{"compound": "orthorhombic TaNbN2", "space_group": "Amm2, No. 38", "system": "+1% uniaxial strain along [100], other dimensions held", "method": "r2SCAN meta-GGA", "average nearest-neighbor distance ⟨dNN⟩ [Å]": 2.208, "minimum first-shell coordination distance d_min of N [Å]": 2.197, "maximum first-shell N–neighbour separation r_max [Å]": 2.242}
{"compound": "rhombohedral Al2S3", "space_group": "R-3, No. 148", "method": "CHGNet 0.3.0 (machine-learned potential)", "lowest zone-center optical phonon frequency (negative if imaginary) [cm^-1]": 69.67}
{"compound": "trigonal In2GaAl5N8", "space_group": "P3m1, No. 156", "system": "+1.6% biaxial strain in the (0001) plane", "method": "DFT (PBE)", "strain perpendicular to the (0001) plane [%]": -0.877}
{"compound": "wurtzite MgTe", "space_group": "P63mc", "system": "+2% uniaxial strain along [1-100]", "method": "DFT (PBEsol)", "remark": "without LO-TO splitting", "highest-frequency Γ mode without LO–TO splitting [cm^-1]": 258}
{"compound": "LaNbO4", "space_group": "I41/a", "system": "+1.5% biaxial strain in the (001) plane", "method": "DFT (PBE)", "E_strained − E_unstrained [meV/atom]": 4.302, "mean in-plane stress σ∥ (positive = tensile) [GPa]": 3.111}
{"compound": "tetragonal HfVN2", "space_group": "P4/mmm, No. 123", "method": "MACE-MPA-0 (machine-learned potential)", "remark": "not the ground state", "K0 [GPa]": 239}
{"compound": "orthorhombic Ge2SSe", "space_group": "Pmn21, No. 31", "method": "GW (G0W0 from PBE)", "theoretical minimum vertical band gap [eV]": 1.422, "observed": "Ge2SSe (alloy, Pnma): smallest direct gap 1.38 eV (polarised absorption and photoreflectance)"}
{"compound": "Ca3ZrTi2O9", "space_group": "P4/mmm", "method": "MACE-MPA-0 (machine-learned potential)", "formation energy per atom [eV per atom]": -3.20}